C6H15SSb (P31c): theory against experiment

Volume: calculated: r²SCAN+rVV10 9.73 Å³/atom | lab: 10.18 Å³/atom (150 K, diffraction)